DFT results

Compound; Symmetry; Case; experimental value; Theory; Remark; Result
ZrO2; P4_2/nmc; +3.6% uniaxial strain along [110]; "ZrO2 (tetragonal, P42/nmc): refractive index 2.05 (film, visible region, approximate); unstrained ZrO2 (tetragonal, P42/nmc): electronic permittivity 4.9 (orientation average)"; LDA; -; "lowest zone-centre optic mode frequency (negative when imaginary) 99.06 cm⁻¹; orientationally averaged electronic relative permittivity ε_r,∞ 5.621; isotropically averaged refractive index n(λ → ∞) 2.371"
SbB3N4; Pmm2; -; -; GFN1-xTB (tight binding); without LO-TO splitting; highest Γ-point phonon frequency 1608 cm⁻¹
thortveitite-type Sc2Si2O7; -; -; -; HSE; -; computed band gap E_g 6.46 eV
ordered Ba0.75Ca0.25; P6_3/mmc; -; -; GGA-PBE; -; average volume per atom 57.9 Å³ per atom
GaTe; -; sheet, +3% biaxial strain in its plane; -; MACE-MPA-0+D3(BJ) (machine-learned potential); without LO-TO splitting; highest Γ-point phonon frequency 240 cm⁻¹
Y3Sc2GaN6; P3m1; +1.6% biaxial strain in the (11-20) plane; -; MACE-MPA-0 (machine-learned potential); -; "strain-induced change in total energy 6.831 meV/atom; average in-plane stress (tensile positive) 4.309 GPa"
LaScO3; R-3c; at 6 GPa; LaScO3 (Pnma) at ambient pressure: band gap 6.0 eV (onset of optical conductivity); GGA-PBE; -; computed direct gap E_g,dir 4.122 eV
CuTaS3; Pnma; -; band gap 1.24 eV (photoluminescence); PBE0; doubtful: the step to a band edge, which was taken from another method's bands, may not hold here; computed band gap E_g 1.64 eV
SrNbO2S; P4/mmm; -; -; MACE-MPA-0 (machine-learned potential); -; B_0 120 GPa
antifluorite Mg2Pb; -; -; electron mass 0.04 m_e; r²SCAN; doubtful: the gap is so narrow that the bands may be inverted; average electron effective mass 0.22 m₀
Pb2ZrTiO6; Fm-3m; -; -; GGA-PBEsol; -; heat of formation -2.45 eV atom⁻¹
ordered Hf0.5Zr0.5; P-6m2; -; -; SevenNet-l3i5 (machine-learned potential); -; average volume per atom 23.0 Å³ per atom
Li2MgMn3O8; R-3m; -; -; PBE+U; -; heat of formation -2.21 eV atom⁻¹
MnPtCo6; P4/mmm; on the lattice of MnFeCo6; -; LDA; doubtful; magnetic moment per atom 0.03 Bohr magnetons per atom
zinc-blende GaSb; F-43m; +1% uniaxial strain along [110]; -; MACE-MPA-0 (machine-learned potential); -; average volume per atom 30.0 Å³ per atom
Na6ZnCd2; C2/m; -; -; GGA-PBE; -; computed band gap E_g 0.00 eV